At the LDA against the same mixture level, hexagonal In3Sr (space group P6_3/mmc, No. 194) (compare: mixture) shows a formation energy with respect to competing phases (LDA) of 21 meV per atom.

At the r²SCAN level, tetragonal CdInMg2 (space group I4/mmm, No. 139) shows a magnetic moment of 0.00 Bohr magnetons per atom.

At the r2SCAN+rVV10 level, tetragonal LaPd2Si2 (space group I4/mmm, No. 139) shows a mass per unit volume of 7.48 g/cm3, an atomization energy per atom of 5.52 eV/atom and a DOS(EF) of 0.455 per eV per atom.

At the r2SCAN+rVV10 level, cubic LaRhSe (space group F-43m, No. 216) shows a magnetic moment of 0.00 Bohr magnetons per atom.

According to r2SCAN+rVV10, kesterite-type Cu2GeS4Zn has an E_f of -0.57 eV/atom.

According to r²SCAN, tetragonal BBaN2Na (space group P4/nmm, No. 129) has an E_f of -1.01 eV/atom.

According to HSE06+D3, BiSBr (space group Pnma) has an E_f of -0.62 eV/atom. When it is measured, the formation enthalpy is -168 kJ/mol (give or take 0.02, at 298 K, from decomposition pressures).

At the a symmetry test for polarity (on r2SCAN+rVV10's structure) level, monoclinic O5Pb2Te (space group C2/c, No. 15) shows an intrinsic coercive field of 0.0 MV/cm.

At the an optimally tuned hybrid (PBE-based, with a spin-orbit correction) level, tetragonal GeNa2Se4Zn (space group I-4, No. 82) shows a theoretical difference between the minimum direct gap and the fundamental gap with the optimally tuned hybrid functional of 0.00 eV.

At the r²SCAN level, KBaNiGe (space group Cmcm) (remark: the magnetic order is undecided) shows a maximum magnetic moment on an individual atom of 0.02 μ_B, a μ_0M_s of 0.02 T and an absolute value of the spin polarization at EF of 0.0 %.

According to r2SCAN+rVV10, triclinic Be2F6NaRb (space group P1, No. 1) has a mass per unit volume of 2.91 g/cm3, a ΔE vs. competing phases of 26 meV per atom and an atomization energy per atom of 4.86 eV/atom.

According to r2SCAN+rVV10, rhombohedral Te2TlY (space group R-3m, No. 166) has an E_f of -1.24 eV/atom.

According to r2SCAN+rVV10 with independent particles and HSE06's gap, rhombohedral AlCOSc (space group R-3m, No. 166) has an IPA optical dielectric constant of 6.89, a difference in optical absorption threshold between polarizations of 0.04 eV and an α(589 nm) of 0.00 per μm.

At the r2SCAN, for one domain at 0 K level, hexagonal Cs2O12TeW3 (space group P6_3, No. 173) shows an absolute value of the piezoelectric charge constant d33 along the c axis of 23.2 pC/N.

At the r²SCAN level, tetragonal LaPd2Si6Y (space group P4mm, No. 99) shows a mass per unit volume of 5.68 g/cm3, a ΔE vs. competing phases of 60 meV per atom, an atomization energy per atom of 5.09 eV/atom and a DOS(EF) of 0.27 per eV per atom.

At the PBEsol against the same mixture level, KNaCl2 (space group Imma) (compare: mixture) shows a PBEsol decomposition energy ΔE_decomp (compound minus competing-phase mixture) of 32 meV per atom.

According to r²SCAN, hexagonal AlNSc2 (space group P6_3/mmc, No. 194) has a magnetic moment of 0.00 Bohr magnetons per atom.

At the r²SCAN level, monoclinic HIIn2Se3 (space group Cm, No. 8) (element: Se) shows an average Se 3d5/2 screening shift of 0.77 eV.

According to vdW-DF3-opt2, orthorhombic AgBrI2 (space group Cmcm, No. 63) has a V/N of 34.2 Å3/atom.

At the r²SCAN level, trigonal Mg2N2Sr (space group P-3m1, No. 164) shows a conduction-band density of states effective mass of 0.52 mₑ, an electron effective mass in the lightest direction of 0.36 mₑ, an effective electron mass mn* in the direction of largest mass of 0.49 mₑ, an interband spacing to the next-higher band at the electron band edge of 2.22 eV, a DOS effective mass md* for holes of 3.65 mₑ and a smallest principal effective mass of holes of 1.26 mₑ.

At the HSE06 level, rhombohedral K4Po3 (space group R-3m, No. 166) shows a theoretical band-gap energy of 1.47 eV.

According to r2SCAN+rVV10, Cs4ZnGe3Cl12 (space group R3m) has an E_f of -1.65 eV/atom.

According to PBE, LiGeBr3 (space group R-3) has an E_f of -0.94 eV/atom.

At the r2SCAN+rVV10 level, Rb2PtAs2 (space group Cmcm) shows an E_f of -0.60 eV/atom.